Calculated properties

Formula; Symmetry; Method; Atomic volume [Å3/atom]; measured
MgAgSb; F-43m, no. 216; LDA; 22; MgAgSb (I-4c2): volume 22.27 Å³/atom (diffraction)
graphite (C); P6_3/mmc, no. 194; optB88-vdW; 9; volume 8.82 Å³/atom (diffraction)